Simulation summary

PET-OMat-S (machine-learned potential) gives MgPd<sub>4</sub>Zn<sub>4</sub> (I4/mmm) a modulus of rigidity (Hill average) of 41.38 GPa, a Young's modulus E in the Hill approximation of 110.9 GPa, a single-crystal elastic constant C11 of 179.2 GPa, a single-crystal elastic constant C12 of 64.96 GPa, a single-crystal elastic constant C13 of 99.38 GPa and a single-crystal elastic constant C33 of 150.2 GPa. PBEsol gives AgCdCO<sub>3</sub>H (P-6m2) a modulus of rigidity (Hill average) of 11.49 GPa, a Young's modulus E in the Hill approximation of 32.93 GPa, a single-crystal elastic constant C11 of 111.0 GPa, a single-crystal elastic constant C12 of 91.88 GPa and a single-crystal elastic constant C13 of 52.05 GPa. rVV10 gives chromium(II) bromide (Cmc2<sub>1</sub>) (remark: not the ground state) a modulus of rigidity (Hill average) of 10.05 GPa, a Young's modulus E in the Hill approximation of 26.02 GPa, a largest local spin magnetic moment μ<sub>spin</sub> of 3.641 Bohr magnetons and a Poisson's ratio (Voigt–Reuss–Hill average) of 0.294. PET-OMAD-S (machine-learned potential) gives BeGeHgSe<sub>4</sub> (I-4) a modulus of rigidity (Hill average) of 23.83 GPa, a Young's modulus E in the Hill approximation of 60.22 GPa, a single-crystal elastic constant C11 of 61.19 GPa, a single-crystal elastic constant C12 of 29.03 GPa, a single-crystal elastic constant C13 of 34.53 GPa and a single-crystal elastic constant C33 of 64.95 GPa. PET-OMat-S (machine-learned potential) predicts that Hf<sub>5</sub>N<sub>3</sub>Ti<sub>2</sub> (R-3m) has a modulus of rigidity (Hill average) of 85.80 GPa, a Young's modulus E in the Hill approximation of 216.2 GPa, a single-crystal elastic constant C11 of 286.3 GPa, a single-crystal elastic constant C12 of 98.16 GPa, a single-crystal elastic constant C13 of 73.68 GPa and a single-crystal elastic constant C33 of 287.2 GPa. PET-OMAD-S (machine-learned potential) gives O<sub>6</sub>PtSr<sub>2</sub>V (Fm-3m) a modulus of rigidity (Hill average) of 59.69 GPa, a Young's modulus E in the Hill approximation of 160.4 GPa, a single-crystal elastic constant C11 of 235.2 GPa, a single-crystal elastic constant C12 of 138.7 GPa, a single-crystal elastic constant C44 of 68.81 GPa and a Poisson's ratio (Voigt–Reuss–Hill average) of 0.344. PET-OMat-S (machine-learned potential) gives Cr<sub>3</sub>N<sub>6</sub>NbTi<sub>2</sub> (P3m1) a modulus of rigidity (Hill average) of 128.6 GPa, a Young's modulus E in the Hill approximation of 325.7 GPa, a single-crystal elastic constant C11 of 416.2 GPa, a single-crystal elastic constant C12 of 142.6 GPa, a single-crystal elastic constant C13 of 156.8 GPa and a single-crystal elastic constant C33 of 351.8 GPa. PBEsol predicts that Co<sub>4</sub>CuPd (P-6) has a modulus of rigidity (Hill average) of 85.36 GPa, a Young's modulus E in the Hill approximation of 226.4 GPa, a single-crystal elastic constant C11 of 341.1 GPa, a single-crystal elastic constant C12 of 183.7 GPa, a single-crystal elastic constant C13 of 130.9 GPa and a single-crystal elastic constant C33 of 383.1 GPa. SevenNet-0 (machine-learned potential) predicts that F<sub>6</sub>ScTl (R-3) has a modulus of rigidity (Hill average) of 24.24 GPa, a Young's modulus E in the Hill approximation of 56.77 GPa, a single-crystal elastic constant C11 of 54.52 GPa, a single-crystal elastic constant C12 of 2.78 GPa, a single-crystal elastic constant C13 of 23.75 GPa and a single-crystal elastic constant C33 of 56.13 GPa. MACE-MPA-0 (machine-learned potential) predicts that AlHfMgO<sub>6</sub>Sc (R3) (lattice parameters set to MgAlGaHfO<sub>6</sub> values) has a modulus of rigidity (Hill average) of 95.19 GPa, a Young's modulus E in the Hill approximation of 247.3 GPa, a single-crystal elastic constant C11 of 363.4 GPa, a single-crystal elastic constant C12 of 164.5 GPa, a single-crystal elastic constant C13 of 127.8 GPa and a single-crystal elastic constant C33 of 294.7 GPa. PET-OMAD-S (machine-learned potential) predicts that Au4Ag2Cd3 (C2/m) has a modulus of rigidity (Hill average) of 24.43 GPa, a Young's modulus E in the Hill approximation of 68.23 GPa, a Poisson's ratio (Voigt–Reuss–Hill average) of 0.396, a polycrystalline P-wave velocity of 3.216 km s⁻¹, a polycrystalline shear wave velocity of 1.332 km s⁻¹ and a Θ<sub>D</sub> (elastic) of 171.3 K. PBEsol gives tetragonal cesium lead triiodide a modulus of rigidity (Hill average) of 6.35 GPa, a Young's modulus E in the Hill approximation of 16.97 GPa, a total-energy difference E − E_Pnma of 26.51 meV atom⁻¹, a Poisson's ratio (Voigt–Reuss–Hill average) of 0.336 and a polycrystalline P-wave velocity of 2.250 km s⁻¹. PBEsol gives MnZn3Te2Se2 (Cmm2) (on the lattice of MnNi3Te2Se2) a modulus of rigidity (Hill average) of 34.44 GPa, a Young's modulus E in the Hill approximation of 90.84 GPa, a largest local spin magnetic moment μ<sub>spin</sub> of 3.853 Bohr magnetons, a Poisson's ratio (Voigt–Reuss–Hill average) of 0.319, a polycrystalline P-wave velocity of 4.324 km s⁻¹ and a polycrystalline shear wave velocity of 2.230 km s⁻¹. PET-OMat-S (machine-learned potential) predicts that MoNb<sub>2</sub>Ru (P4/mmm) has a modulus of rigidity (Hill average) of 83.72 GPa, a Young's modulus E in the Hill approximation of 222.8 GPa, a single-crystal elastic constant C11 of 363.7 GPa, a single-crystal elastic constant C12 of 162.3 GPa, a single-crystal elastic constant C13 of 133.8 GPa and a single-crystal elastic constant C33 of 389.8 GPa. PET-OMAD-S (machine-learned potential) predicts that AgCuSe<sub>4</sub>SiZn (I-4) has a modulus of rigidity (Hill average) of 22.91 GPa, a Young's modulus E in the Hill approximation of 61.63 GPa, a single-crystal elastic constant C11 of 84.33 GPa, a single-crystal elastic constant C12 of 55.47 GPa, a single-crystal elastic constant C13 of 56.99 GPa and a single-crystal elastic constant C33 of 88.33 GPa. PBEsol predicts that lithium orthoniobate (C2/m) has a modulus of rigidity (Hill average) of 48.75 GPa, a Young's modulus E in the Hill approximation of 125.7 GPa, a Poisson's ratio (Voigt–Reuss–Hill average) of 0.289, a polycrystalline P-wave velocity of 6.406 km s⁻¹ and a polycrystalline shear wave velocity of 3.488 km s⁻¹. PET-OMat-S (machine-learned potential) predicts that IrBO3 (R-3c) has a modulus of rigidity (Hill average) of 112.3 GPa, a Young's modulus E in the Hill approximation of 289.7 GPa, a single-crystal elastic constant C11 of 442.3 GPa, a single-crystal elastic constant C12 of 171.1 GPa, a single-crystal elastic constant C13 of 163.2 GPa and a single-crystal elastic constant C33 of 258.9 GPa. PET-OMAD-S (machine-learned potential) gives titanium monosilicide (P4/mmm) (remark: doubtful: the cell is unstable against strain in DFT) a modulus of rigidity (Hill average) of 40.71 GPa, a Young's modulus E in the Hill approximation of 112.1 GPa, a single-crystal elastic constant C11 of 270.9 GPa, a single-crystal elastic constant C12 of 63.39 GPa, a single-crystal elastic constant C13 of 103.0 GPa and a single-crystal elastic constant C33 of 289.7 GPa. Measurements on TiSi (Pnma) find a Young's modulus of 255 GPa (polycrystal, nanoindentation at 50 mN). PET-OMat-S (machine-learned potential) predicts that NiPdSi (P4/nmm) has a modulus of rigidity (Hill average) of 60.93 GPa, a Young's modulus E in the Hill approximation of 164.6 GPa, a single-crystal elastic constant C11 of 224.0 GPa, a single-crystal elastic constant C12 of 164.3 GPa, a single-crystal elastic constant C13 of 141.5 GPa and a single-crystal elastic constant C33 of 321.6 GPa. PET-OMat-S (machine-learned potential) gives Co<sub>3</sub>MnSc<sub>2</sub> (Cmmm) a modulus of rigidity (Hill average) of 59.87 GPa, a Young's modulus E in the Hill approximation of 154.5 GPa, a Poisson's ratio (Voigt–Reuss–Hill average) of 0.290, a polycrystalline P-wave velocity of 5.637 km s⁻¹, a polycrystalline shear wave velocity of 3.066 km s⁻¹ and a Θ<sub>D</sub> (elastic) of 422.8 K. PET-OMat-S (machine-learned potential) predicts that ordered InP<sub>0.8</sub>Sb<sub>0.2</sub> (R3m) has a modulus of rigidity (Hill average) of 26.02 GPa, a Young's modulus E in the Hill approximation of 66.71 GPa, a single-crystal elastic constant C11 of 88.67 GPa, a single-crystal elastic constant C12 of 32.75 GPa, a single-crystal elastic constant C13 of 28.76 GPa and a single-crystal elastic constant C33 of 100.8 GPa. MACE-MPA-0 (machine-learned potential) predicts that Fe<sub>5</sub>PdPt<sub>4</sub> (Pmmm) has a modulus of rigidity (Hill average) of 84.64 GPa, a Young's modulus E in the Hill approximation of 222.3 GPa, a Poisson's ratio (Voigt–Reuss–Hill average) of 0.313, a polycrystalline P-wave velocity of 4.757 km s⁻¹, a polycrystalline shear wave velocity of 2.481 km s⁻¹ and a Θ<sub>D</sub> (elastic) of 342.2 K. PET-OMat-S (machine-learned potential) gives ordered Ga<sub>0.6</sub>In<sub>0.2</sub>Al<sub>0.2</sub>N (R3m) a modulus of rigidity (Hill average) of 119.7 GPa, a Young's modulus E in the Hill approximation of 299.5 GPa, a single-crystal elastic constant C11 of 395.6 GPa, a single-crystal elastic constant C12 of 131.3 GPa, a single-crystal elastic constant C13 of 74.01 GPa and a single-crystal elastic constant C33 of 457.4 GPa. MACE-MPA-0 (machine-learned potential) gives InSn<sub>2</sub> (I4/mmm) (remark: doubtful: it relaxed to a cell whose proportions differ from the given one's by over 8%) a modulus of rigidity (Hill average) of 5.76 GPa, a Young's modulus E in the Hill approximation of 16.47 GPa, a single-crystal elastic constant C11 of 53.27 GPa, a single-crystal elastic constant C12 of 26.86 GPa, a single-crystal elastic constant C13 of 37.64 GPa and a single-crystal elastic constant C33 of 41.37 GPa.